{"compound": "wurtzite InN", "space_group": "P63mc", "method": "revTPSS", "remark": "without LO-TO splitting", "maximum zone-center phonon frequency (no LO-TO splitting) [cm^-1]": 553, "experimental value": "InN (F-43m): highest zone-centre phonon = 457 cm⁻¹ (film, Raman scattering)"}
{"compound": "covellite CuS", "space_group": "P63/mmc", "method": "r2SCAN0", "remark": "without LO-TO splitting", "maximum zone-center phonon frequency (no LO-TO splitting) [cm^-1]": 525, "experimental value": "CuS (hexagonal, P63/mmc): highest zone-centre phonon = 474 cm⁻¹ (film, Raman spectroscopy)"}
{"compound": "CsCl-type CsBr", "space_group": "Pm-3m", "method": "rVV10", "remark": "without LO-TO splitting", "maximum zone-center phonon frequency (no LO-TO splitting) [cm^-1]": 77, "experimental value": "highest zone-centre phonon = 76.39 cm⁻¹ (measured phonon dispersion)"}
{"compound": "tetragonal Na3SbS4", "space_group": "P-421c", "method": "DFT-HSE06", "remark": "without LO-TO splitting", "maximum zone-center phonon frequency (no LO-TO splitting) [cm^-1]": 402}
{"compound": "rock salt EuS", "space_group": "Fm-3m", "method": "vdW-DF-cx", "remark": "without LO-TO splitting", "maximum zone-center phonon frequency (no LO-TO splitting) [cm^-1]": 221, "experimental value": "zone-centre TO phonon = 178 cm⁻¹ (300 K)"}
{"compound": "chalcopyrite ZnSnP2", "space_group": "I-42d", "method": "DFT-r2SCAN", "remark": "without LO-TO splitting", "maximum zone-center phonon frequency (no LO-TO splitting) [cm^-1]": 356}
{"compound": "ErPO4", "space_group": "I41/amd", "method": "PET-OMat, harmonic, on a structure that the potential relaxed and DFT didn't", "remark": "without LO-TO splitting", "maximum zone-center phonon frequency (no LO-TO splitting) [cm^-1]": 1015, "experimental value": "highest zone-centre phonon = 1058 cm⁻¹ (295 K, micro-Raman)"}
{"compound": "rock salt CdO", "method": "BLYP", "remark": "without LO-TO splitting", "maximum zone-center phonon frequency (no LO-TO splitting) [cm^-1]": 204, "experimental value": "highest zone-centre phonon = 262 cm⁻¹ (rocksalt, infrared measurements)"}
{"compound": "CuAs2O4", "space_group": "P42/mbc", "method": "r2SCAN, harmonic", "remark": "without LO-TO splitting", "maximum zone-center phonon frequency (no LO-TO splitting) [cm^-1]": 784, "experimental value": "highest zone-centre phonon = 810 cm⁻¹ (micro-Raman)"}
{"compound": "geikielite (MgTiO3)", "method": "optB86b-vdW", "remark": "without LO-TO splitting", "maximum zone-center phonon frequency (no LO-TO splitting) [cm^-1]": 703, "experimental value": "highest zone-centre phonon = 714 cm⁻¹ (powder, 293 K, Raman spectroscopy)"}
{"compound": "KEuGeS4", "space_group": "P21", "method": "revPBE+D3", "remark": "without LO-TO splitting", "maximum zone-center phonon frequency (no LO-TO splitting) [cm^-1]": 406}
{"compound": "chalcopyrite CuInS2", "space_group": "I-42d", "method": "DFT-HSE06", "remark": "without LO-TO splitting", "maximum zone-center phonon frequency (no LO-TO splitting) [cm^-1]": 327, "experimental value": "highest zone-centre phonon = 328 cm⁻¹ (infrared spectroscopy)"}
{"compound": "ZrSiS", "space_group": "P4/nmm", "method": "r2SCAN-L", "remark": "without LO-TO splitting", "maximum zone-center phonon frequency (no LO-TO splitting) [cm^-1]": 343, "experimental value": "highest zone-centre phonon = 347 cm⁻¹ (tetragonal PbFCl-type, single crystal, 300 K, Raman spectroscopy)"}
{"compound": "TmPO4", "space_group": "I41/amd", "method": "PBEsol, harmonic, on the crystal relaxed again in that", "remark": "without LO-TO splitting", "maximum zone-center phonon frequency (no LO-TO splitting) [cm^-1]": 1048, "experimental value": "highest zone-centre phonon = 1061 cm⁻¹ (295 K, micro-Raman)"}
{"compound": "rhombohedral Bi2Te3", "space_group": "R-3m", "method": "vdW-DF-cx", "remark": "without LO-TO splitting", "maximum zone-center phonon frequency (no LO-TO splitting) [cm^-1]": 140, "experimental value": "highest zone-centre phonon = 133 cm⁻¹ (rhombohedral, 300 K, Raman)"}
{"compound": "Cs2HfF6", "space_group": "P-3m1", "method": "AM05", "remark": "without LO-TO splitting", "maximum zone-center phonon frequency (no LO-TO splitting) [cm^-1]": 576}